Calculations on W3VSe4Te4 in P3m1, #156 with rev-vdW-DF2 yield a volume of 22.9 Å3/atom.
With PBE+D3(BJ), we obtain for TlGaSeTe in R3m (+2.4% shear strain between [1-100] and [0001]) a strain energy Es of 0.814 meV atom⁻¹ and a stress in shear of 0.377 GPa.
Calculations on ordered Ta0.25Nb0.75Co2 in R3m, #160 ((0001) biaxial strain, ε = +2%) with PBEsol yield a density of states within about 0.4 eV of the Fermi energy of 1.594 states/eV per atom, a spin polarisation in the vicinity of the Fermi level of -9.64 % and a largest single-site spin moment (m_max) of 0.525 μB.
With LDA, we obtain for NiCu3As2 in P-4m2, #115 a ρ_calc of 8.511 g/cm^3, a mean NN distance of 2.406 Å, a lattice parameter a of 3.696 Å, a unit-cell edge length c of 5.700 Å and a ⟨d⟩ from the Ni site to its 12 NNs of 2.527 Å.
Calculations on cubic perovskite lead hafnate with HSE06@PBE yield a calculated direct band gap of 3.535 eV. In the lab, PbHfO3 (perovskite, Pbam) shows a band gap of 3.4 eV (optical measurement).
Calculations on MoGeSi in I4mm, #107 (+3% equibiaxial strain in (001), other strain components zero) with PBEsol (remark: doubtful) yield a density of states within about 0.2 eV of the Fermi energy of 0.130 states/eV per atom.
With WC, we obtain for palmierite-type Sr3P2O8 (under uniaxial strain of +2% in the [11-20] direction, other dimensions fixed) a calculated direct band gap of 5.710 eV.
Calculations on TaNbCN in Pmm2, #25 (under uniaxial strain of +3% in the [010] direction, other dimensions fixed) with PET-OMat-S (machine-learned potential) yield a strain energy Es of 15.91 meV atom⁻¹ and a σ_uniaxial (tensile > 0) of 14.98 GPa.
With PBEsol, we obtain for YNbO4 in P-4m2 (at 4 GPa) a lattice parameter a of 3.536 Å, a unit-cell edge length c of 5.291 Å, a ρ_calc of 6.172 g/cm^3, a mean NN distance of 2.085 Å, a shortest O–neighbor distance in the first coordination shell of 2.012 Å and a longest O bond length in the first coordination shell of 2.540 Å. Experiment gives YNbO4 (β-fergusonite, C2/c) at ambient pressure a density of 5.57 g/cm³ (calculated from cell).
With PBE, we obtain for ScInAl2N4 in P3m1, #156 (-2.25% equibiaxial strain in (11-20), other strain components zero) a direction-averaged hole mass mh (harmonic mean) of 0.762 mₑ, a strain energy Es of 15.69 meV atom⁻¹ and an average in-plane normal stress (+ tensile, − compressive) of -8.826 GPa.
Calculations on Co3Zn3As2 in Pmm2 with PBEsol yield a ρ_calc of 8.023 g/cm^3, a mean NN distance of 2.328 Å, a lattice parameter a of 3.785 Å, a cell parameter along the b axis of 6.494 Å, a unit-cell edge length c of 4.402 Å and a ⟨d⟩ from the Co site to its 12 NNs of 2.675 Å.
With PBE, we obtain for Na2VO3 in Cmc21, #36 (at the lattice parameters of Na2SiO3) a largest single-site spin moment (m_max) of 1.065 μB.
Calculations on B2NP in P3m1, #156 with PBE yield a volume of 8.9 Å3/atom.
With r2SCAN+D3(BJ), we obtain for WNbSSe3 in P3m1 a volume of 20.6 Å3/atom.
With PBEsol, we obtain for NiAs-type PtSn in P63/mmc, #194 a volume of 20.0 Å3/atom. In experiments on it, the volume is 19.78 Å³/atom (diffraction).
Calculations on a two-dimensional (2D) nanosheet of ScSbTe3 with PBE yield a mean NN distance of 2.941 Å, a vertical distance between the top and bottom atoms of 7.257 Å, a lattice parameter a of 4.213 Å, a cell parameter along the b axis of 7.364 Å and a ⟨d⟩ from the Sc site to its 6 NNs of 2.979 Å.
Calculations on ordered Sn0.75Si0.25Se2 in C2/m, #12 with PET-MAD-S 1.6 (machine-learned potential) yield a volume of 25.4 Å3/atom.
With PBEsol, we obtain for CdCoO3 in P4/mmm (started as P4/mmm) a volume of 10.2 Å3/atom.
Calculations on TiTaNbC3 in P3m1, #156 ((10-10) biaxial strain, ε = +1.5%) with MACE-MPA-0 (machine-learned potential) yield a strain energy Es of 9.392 meV atom⁻¹ and an average in-plane normal stress (+ tensile, − compressive) of 8.986 GPa.
With PBEsol, we obtain for rock-salt titanium nitride in Fm-3m, #225 a lattice parameter a of 4.204 Å, a ρ_calc of 5.531 g/cm^3, a mean NN distance of 2.102 Å, a shortest N–neighbor distance in the first coordination shell of 2.102 Å and a longest N bond length in the first coordination shell of 2.102 Å. In experiments on it, a = 4.24 Å (rock salt, 300 K) and the density is 5.39 g/cm³.
With rev-vdW-DF2, we obtain for h-boron nitride (uniaxially strained by -0.8% along [11-20]) a volume of 8.9 Å3/atom. Experimentally, unstrained BN (P63/mmc) has a volume of 9.04 Å³/atom (diffraction).
With TPSS, we obtain for a sheet of InGaS2 (on the lattice of InGaSe2) (remark: doubtful) an ionization potential of 6.11 eV.
Calculations on FeZnTe2 in R3m, #160 with PBEsol (remark: not the ground state) yield a volume of 26.8 Å3/atom.
Calculations on Sr2InTaO6 in P4/mmm, #123 with PBE yield a lattice parameter a of 4.108 Å, a unit-cell edge length c of 8.377 Å, a ρ_calc of 6.661 g/cm^3, a mean NN distance of 2.166 Å and a min. NN distance for In of 2.054 Å.
With SevenNet-0 (machine-learned potential), we obtain for ordered HgS0.5Se0.5 in P3m1, #156 ((0001) biaxial strain, ε = -1%) a volume of 28.6 Å3/atom.
With PBE, we obtain for In2Ga3AuAs6 in P3m1, #156 a density of states within about 0.4 eV of the Fermi energy of 0.255 states/eV per atom.
Calculations on CdSiN2 in P-6m2, #187 with SevenNet-0 (machine-learned potential) (remark: doubtful: it includes the strain energy of another functional's geometry) yield a formation enthalpy of 0.86 eV/atom.
Calculations on B11 TiCu ((110) biaxial strain, ε = +1.5%) with LDA (remark: doubtful) yield an average in-plane normal stress (+ tensile, − compressive) of 4.055 GPa.
Calculations on Rb5CuSe3 in P-62m, #189 ((11-20) biaxial strain, ε = +2%) with PET-OMat-S (machine-learned potential) yield a lowest ω_opt(Γ) (< 0 if imaginary) of 28.26 cm⁻¹.
With revPBE, we obtain for Hf3Bi2S3 in P-62m, #189 a density of states within about 0.2 eV of the Fermi energy of 0.238 states/eV per atom.
With PBEsol, we obtain for Pb4SSe3 in I4/mmm (+2.25% uniaxial strain along [001], other dimensions held) a strain energy Es of 5.400 meV atom⁻¹ and a σ_uniaxial (tensile > 0) of 2.683 GPa.
Calculations on VCrIrB2 in Cmcm with PBE yield a lattice parameter a of 2.944 Å, a cell parameter along the b axis of 10.11 Å and a unit-cell edge length c of 13.48 Å.